| Formula | Symmetry | System | observed | Method | Result |
|---|---|---|---|---|---|
| Zr2Ag | I4/mmm | - | - | r²SCAN0 | E_f -0.1 eV atom⁻¹ |
| Re2P | Pnma | - | - | MS2 | elastic tensor component C33 544 GPa; elastic tensor component C44 231 GPa; elastic tensor component C66 194 GPa |
| matlockite-type BaClF | P4/nmm | - | a = 4.391 Å (PbFCl type) | GGA-PBE | lattice constant a 4.432 angstrom; lattice parameter c 7.325 angstrom |
| Cs2Sb | Pnma | on the r2SCAN+rVV10 structure | - | LC-ωPBE | calculated VBM–CBM gap 5.0 eV |
| K3Ta2AsSe11 | Cc | on the r2SCAN+rVV10 structure | - | PBE0 | calculated minimum direct band gap 2.69 eV |
| chalcopyrite-type zinc silicon phosphide | - | - | - | vdW-DF3-opt2 | elastic tensor component C33 136 GPa; elastic tensor component C44 70.9 GPa; elastic tensor component C66 69.0 GPa |
| barium tetratitanate (BaTi4O9) | Pmmn | - | - | PBE0 | atomic volume 12 A^3/atom |
| YAG garnet | - | - | formation enthalpy = -7177 kJ/mol, or -3.719 eV/atom (298 K, calorimetry) | r²SCAN+D4 | E_f -3.6 eV atom⁻¹ |
| strontium peroxide (SrO2) | I4/mmm | - | a = 3.57, c = 6.63 Å (tetragonal, X-ray diffraction) | PBE0 | lattice constant a 3.537 angstrom; lattice parameter c 6.688 angstrom |
| D022 VPt3 | - | - | - | r²SCAN | cohesive energy 5.92 eV atom⁻¹ |
| Mn4Nb2O9 | P-3c1 | - | - | PBE+U | E_f -2.5 eV atom⁻¹ |
| Ba2V2Te2O11 | P2_1/m | - | - | PBE+U | E_f -2.4 eV atom⁻¹ |